Task: estimate the LAK result for tetragonal RuPtGa$_{2}$ (P4/mmm).
Answer: V/N 15 A^3/atom

Q: What does DFT (LDA) give for monoclinic GaAl$_{3}$P$_{3}$Sb (Cm) (at 4 gigapascals)?
A: The calculated band gap is 0.4 eV.

Q: What does DFT (r2SCAN) give for Rb2HgGeSe4 (I-42m) (-0.5% biaxial strain in the (100) plane)?
A: The static dielectric constant ε$_{0}$ is 10.

Task: estimate the hybrid DFT (HSE06) result for orthorhombic BePb$_{2}$S$_{3}$ (Immm) (remark: doubtful: it includes the strain energy of another functional's geometry).
Answer: ΔH$_{f}$ -0.4 eV atom⁻¹

Task: estimate the DFT (r2SCAN) result for Fe3PtB2 (Fmm2).
Answer: ΔH$_{f}$ -0.2 eV atom⁻¹

Task: estimate the PBEsol+D3 result for rhombohedral Ag$_{3}$LuBr$_{6}$ (R3).
Answer: V/N 26 A^3/atom

Task: estimate the DFT-PBEsol result for triclinic GdSc$_{5}$TeO$_{12}$ (P1).
Answer: aggregate compressional wave velocity V$_{P}$ 7.107 km s⁻¹, polycrystalline shear wave velocity 3.790 km s⁻¹ and Θ$_{D}$ (elastic) 555.1 K

Q: What does hybrid DFT (HSE06) give for monoclinic NaGaSe$_{2}$O$_{8}$ (C2/m)?
A: The min. optical phonon freq. at Γ (imag. as negative) is 74.84 cm^-1.

Task: estimate the hybrid DFT (HSE06) result for tetragonal LaAuGa$_{6}$ (P4/mmm) (at 20 gigapascals).
Answer: min. optical phonon freq. at Γ (imag. as negative) 35.87 cm^-1

Task: estimate the hybrid DFT (HSE06) result for tetragonal VWRh$_{6}$ (P4/mmm).
Answer: calculated band gap 0.0 eV

Task: estimate the SevenNet-l3i5 (machine-learned potential) result for tetragonal Cu$_{4}$TeSe$_{5}$ (I4/m).
Answer: C$_{44}$ 18.10 GPa, ν$_{VRH}$ 0.351, aggregate compressional wave velocity V$_{P}$ 4.030 km s⁻¹, polycrystalline shear wave velocity 1.932 km s⁻¹ and Θ$_{D}$ (elastic) 243.7 K

Q: What does vdW-DF-cx give for In2Te (Cmcm) (-2% biaxial strain in the (100) plane)?
A: The electronic DOS in a window of about ±0.2 eV centered on the Fermi energy is 0.381 states/eV per atom, the E$_{strained}$ − E$_{unstrained}$ is 3.775 meV atom⁻¹ and the half-trace of the in-plane stress tensor (compression negative) is -1.070 GPa.

Task: estimate the r2SCAN+D3(BJ) result for Mg3HgTe4 (P-43m).
Answer: V/N 34 A^3/atom

Q: What does vdW-DF3-opt2 give for sphalerite ZnTe (sheared by +1.5% between the [110] and [001] axes)?
A: The E$_{strained}$ − E$_{unstrained}$ is 0.637 meV atom⁻¹ and the shear stress σ$_{s}$ is 0.462 GPa.

Q: What does DFT (r2SCAN) give for tetragonal In$_{5}$P$_{3}$Sb$_{2}$ (I-4m2)?
A: The bulk modulus is 57 GPa.

In the lab, ZnS (F-43m) shows a volume of 19.84 Å³/atom (diffraction).
Q: What does DFT (r2SCAN) give for zinc blende ZnS (F-43m)?
A: The V/N is 20 A^3/atom.

Task: estimate the PBEsol+DMFT result for monoclinic MgMn$_{5}$SSe$_{5}$ (Cm) (remark: not the ground state).
Answer: largest persistent d-electron local moment in the paramagnet 4.817 Bohr magnetons and largest equal-time local magnetic moment of any d shell 4.836 Bohr magnetons

In experiments on Cu3Zn (phase not stated), the formation enthalpy is -30.1 kJ/mol, or -0.0781 eV/atom (298 K).
Q: What does PET-OMAD-S (machine-learned potential) give for tetragonal Cu$_{3}$Zn (P4/mmm)?
A: The ΔH$_{f}$ is 0.0 eV atom⁻¹.

Q: What does DFT-PBEsol give for cubic Y$_{3}$ScP$_{4}$ (Pm-3m)?
A: The ΔH$_{f}$ is -1.6 eV atom⁻¹.

Task: estimate the DFT-PBEsol result for ScNiAs (F-43m) (remark: doubtful).
Answer: CBM effective mass 1.03 mₑ

Q: What does GW (G₀W₀@r2SCAN) give for hexagonal CaLiP (P6$_{3}$/mmc)?
A: The calculated direct gap E$_{g}$,dir is 3.095 eV.

Task: estimate the DFT (r2SCAN) result for monoclinic Sr$_{2}$CaSnTe$_{2}$Se$_{2}$ (P2/m) (sheared by +1.2% between the [001] and [010] axes).
Answer: E$_{strained}$ − E$_{unstrained}$ 0.375 meV atom⁻¹ and shear stress σ$_{s}$ 0.310 GPa

Task: estimate the DFT (r2SCAN) result for orthorhombic Sr$_{2}$ThS$_{4}$ (Cmmm).
Answer: ΔH$_{f}$ -2.4 eV atom⁻¹

Q: What does DFT-PBEsol give for hexagonal Mg$_{3}$HgO$_{4}$ (P-6m2) (remark: without LO-TO splitting)?
A: The ω$_{max}$(Γ) is 548 cm^-1.

Q: What does r2SCAN+D3(BJ) give for tetragonal BeCa$_{3}$O$_{4}$ (I-42m)?
A: The ΔH$_{f}$ is -2.9 eV atom⁻¹.

Q: What does hybrid DFT (HSE06) give for monoclinic LiZnSO$_{4}$F (C2/c)?
A: The ρ is 3.353 g cm⁻³, the average nearest-neighbour interatomic distance is 1.617 Å, the length of lattice vector a is 7.238 Å, the b-axis length is 7.997 Å, the unit-cell edge length c is 7.215 Å and the interaxial angle β in the conventional cell is 117.3 °.

Task: estimate the SevenNet-l3i5 (machine-learned potential) result for rhombohedral Ni$_{3}$C (R-3c) (remark: without LO-TO splitting).
Answer: ω$_{max}$(Γ) 683 cm^-1

Task: estimate the DFT-PBEsol result for Mg3Cu2Pb (P4/mmm).
Answer: min. optical phonon freq. at Γ (imag. as negative) 45.27 cm^-1

Q: What does DFT (LDA) give for 1T-TiS2 (P-3m1) (+2.25% shear strain between [11-20] and [1-100])?
A: The electronic DOS in a window of about ±0.2 eV centered on the Fermi energy is 0.184 states/eV per atom and the mean magnitude of the group velocity on the Fermi surface is 2.877 10⁵ m/s.

Q: What does EAM (force field) give for L12 FePd$_{3}$ (remark: without LO-TO splitting)?
A: The ω$_{max}$(Γ) is 227 cm^-1.

Task: estimate the WC result for YAgTeSe (Cmm2) (remark: doubtful: it includes the strain energy of another functional's geometry).
Answer: ΔE$_{mix}$ vs. P-421m YAgSe$_{2}$ and P-421m YAgTe$_{2}$ 10.21 meV atom⁻¹

Experimentally, ZrSi (phase not stated) has a formation enthalpy of -155 kJ/mol (298 K).
Task: estimate the rSCAN result for β-ZrSi (remark: doubtful: it includes the strain energy of another functional's geometry).
Answer: ΔH$_{f}$ -1.0 eV atom⁻¹